First-principles data

| Formula | Space group | System | Functional | Remark | Result | expt. |
|---|---|---|---|---|---|---|
| N4 Ti1 Y3 | Pm-3m | - | DFT-PBE | doubtful: the cell and its end members may not have kept one structure | energy of mixing from YN and TiN in the Fm-3m structure 170.8 meV/atom | - |
| C1 N1 Na1 O1 | R3m | -1% biaxial strain parallel to (11-20) | PET-OMat-S (machine-learned potential) | - | energy relative to the unstrained cell 0.586 meV/atom; mean in-plane stress, positive in tension -0.687 GPa | - |
| lanthanum aluminum germanide (LaAlGe) | I41md | - | DFT-PBEsol | - | lattice constant a 4.309 Å; lattice constant c 14.74 Å; density 5.787 g/cm³; mean distance to the nearest neighbour 2.726 Å; shortest distance from Al to its first shell of neighbours 2.457 Å; longest distance from Al to its first shell of neighbours 2.480 Å | a = 4.334, c = 14.81 Å (LaPtSi-type tetragonal, single crystal, 250 K, single-crystal x-ray diffraction) |
| Nb2 W3 | I4/mmm | - | SevenNet-0 (machine-learned potential) | without LO-TO splitting | top optical phonon 168 cm⁻¹ | - |
| sodium zinc antimonide (NaZnSb) | P4/nmm | P = 2 GPa | DFT-PBEsol | - | lattice constant a 4.328 Å; lattice constant c 7.233 Å; density 5.150 g/cm³; mean distance to the nearest neighbour 2.852 Å; shortest distance from Sb to its first shell of neighbours 2.721 Å; longest distance from Sb to its first shell of neighbours 2.721 Å | NaZnSb (tetragonal PbClF (Cu2Sb) type, P4/nmm) at ambient pressure: a = 4.42, c = 7.478 Å (single crystal, 173 K, single-crystal X-ray diffraction) |
| Pb | Fm-3m | - | DFT-PBEsol | - | lattice constant a 4.935 Å; density 11.45 g/cm³; mean distance to the nearest neighbour 3.489 Å; mean distance from Pb to its 12 nearest neighbours 3.489 Å | a = 4.949 Å (293 K), density 11370 kg/m³ (approximate) |
| S1 Se1 Zn2 | P-4m2 | -2% biaxial strain parallel to (001) | DFT (LDA) | - | computed band gap 1.58 eV | - |
| InAl2P2As | I-4m2 | - | DFT-PBEsol | - | elastic constant C13 57.78 GPa; elastic constant C33 108.1 GPa; elastic constant C44 50.68 GPa; Poisson's ratio (Hill average) 0.280; Vickers hardness (empirical estimate) 5.852 GPa; longitudinal speed of sound in a polycrystal 5.848 km/s | - |